Calculations on a sheet of W2MoS3Se3 (+2.4% uniaxial strain in its plane, at right angles to a shortest lattice vector) with LDA (VWN) yield a theoretical Eg^dir of 1.624 eV.
With optB88-vdW, we obtain for tetragonal ZrO2 (biaxial ε∥ = +1.2%, (001) plane) a theoretical Eg^dir of 3.794 eV. Measurements on ZrO2 (tetragonal, P42/nmc) find a smallest direct gap of 5.87 eV (film, nanostructure, 5 nm layers in Al2O3 nanolaminate, Al2O3 absorption subtracted, optical transmission and reflection).
With PBE, we obtain for Si3P4 [No. 176] (at 1 gigapascals) (remark: doubtful: the gap is so narrow that the bands may be crossed or inverted) a theoretical Eg^dir of 0.089 eV.
With HSE06@PBE, we obtain for 6H-SiC [No. 186] a theoretical Eg^dir of 4.182 eV. In experiments on SiC (cubic, F-43m), the smallest direct gap is 6.0 eV (300 K).
Calculations on Cd2Zn2S3Se [P3m1] with PBE yield a theoretical Eg^dir of 1.217 eV.
With PBE, we obtain for a sheet of Sb2Se2Te a theoretical Eg^dir of 0.990 eV.
Calculations on Sr2ZrSnO6 [I4/m] (+0.75% biaxial strain in the (001) plane) with PBE0@PBE yield a theoretical Eg^dir of 6.713 eV.
With PBE, we obtain for ZrHfSi2O8 [No. 119] (biaxial ε∥ = +1.6%, (001) plane) a theoretical Eg^dir of 4.795 eV.
Calculations on Al2InSc3N6 [No. 99] (biaxial ε∥ = -0.8%, (001) plane) with PBE0 yield a theoretical Eg^dir of 2.247 eV.
Calculations on InGaAl6N8 [Pm] (-2.4% uniaxial strain along [010]) with PBEsol yield a theoretical Eg^dir of 2.318 eV.
Calculations on K3Sb [No. 194] (at 1.5 gigapascals) with vdW-DF-cx yield a theoretical Eg^dir of 0.675 eV. When K3Sb (hexagonal, Na3As type, P63/mmc) is measured, the band gap is 1.1 eV (n-type).
With PBE, we obtain for AlGa5P3As3 [No. 6] (biaxial ε∥ = +1.2%, (010) plane) a theoretical Eg^dir of 0.747 eV.
Calculations on In3P2As [No. 156] (biaxial ε∥ = +1.5%, (0001) plane) with GW (G0W0@PBE) yield a theoretical Eg^dir of 0.708 eV.
Calculations on ScGaAl2N4 [P3m1] (-1.5% biaxial strain in the (0001) plane) with PBE0 yield a theoretical Eg^dir of 5.074 eV.
Calculations on MgO (+3% [111] uniaxial strain, lateral dimensions fixed) with B3LYP yield a theoretical Eg^dir of 6.276 eV. When unstrained MgO (magnesia, Fm-3m) is measured, the band gap is 7.8 eV.
With HSE06@PBE, we obtain for zinc-blende GaSb [F-43m] (-2.4% uniaxial strain along [001]) a theoretical Eg^dir of 0.898 eV. Experiment gives unstrained GaSb (F-43m) a band gap of 0.8 eV (80 K, optical absorption edge).
With HSE06@PBE, we obtain for Ba2HfZrO6 [P4/mmm] (-0.8% biaxial strain in the (110) plane) a theoretical Eg^dir of 5.356 eV.
With LDA, we obtain for Cd3MgS4 [No. 38] ([001] axis strained uniaxially by -3%) a theoretical Eg^dir of 1.511 eV.
Calculations on CuLuAsI [No. 156] (in the unit cell of LuCuPI) with HSE06 yield a theoretical Eg^dir of 2.097 eV.
Calculations on ZnCd2MgS4 [No. 47] with HSE06 yield a theoretical Eg^dir of 1.401 eV.
Calculations on epsilon-FeSi ([001] axis strained uniaxially by +2.4%) with HSE06 (remark: doubtful: the step to a band edge, which was taken from another method's bands, may not hold here) yield a theoretical Eg^dir of 1.407 eV. When unstrained FeSi (cubic FeSi (B20), P213) is measured, the smallest direct gap is 0.07 eV (single crystal, 7 K, spectroscopic ellipsometry).
With HSE06, we obtain for Sc4GeO8 [No. 12] (in the unit cell of Ga4GeO8) a theoretical Eg^dir of 5.504 eV.
Calculations on SiGe [No. 156] ((0001) biaxial strain, ε∥ = +1.6%, ε⊥ = 0) with GW (G0W0@PBE) yield a theoretical Eg^dir of 0.727 eV.
With PBE0@PBE, we obtain for Cd4SeTe3 [No. 156] (biaxial ε∥ = +1%, (0001) plane) a theoretical Eg^dir of 1.682 eV.
Calculations on SiGeO4 [No. 65] with HSE06 yield a theoretical Eg^dir of 4.701 eV.
Calculations on Al2YLaO6 [No. 155] with HSE06@PBE yield a theoretical Eg^dir of 6.722 eV.
With PBE, we obtain for GaScN2 [No. 8] a theoretical Eg^dir of 2.144 eV.
Calculations on SnPbAs2 [No. 160] with PBE+D3(BJ) (remark: doubtful: the gap is so narrow that the bands may be crossed or inverted) yield a theoretical Eg^dir of 0.308 eV.
Calculations on Ga3InTe2Se2 [No. 156] (at 1 gigapascals) with r2SCAN yield a theoretical Eg^dir of 0.290 eV.
With HSE06, we obtain for SiO2 [P6522] (-0.75% uniaxial strain along [0001]) a theoretical Eg^dir of 7.497 eV. In experiments on unstrained SiO2 (P42/mnm), the optical gap is 8.75 eV (single crystal, 290 K, optical absorption threshold).
With HSE06@PBE, we obtain for GeSi5N8 [No. 6] (biaxial ε∥ = +1.6%, (001) plane) a theoretical Eg^dir of 5.583 eV.
With GW (G0W0@PBE), we obtain for KSrCO3F [P-6m2] a theoretical Eg^dir of 6.688 eV. Experiment gives it an optical gap of 6.36 eV (single crystal, UV transmission cut-off wavelength).